C6H10Cl6N4Sn (P21/c): calculated and measured properties

Volume: calculated: r2SCAN+rVV10 13.29 Å³/atom | expt.: 13.70 Å³/atom (223 K, diffraction)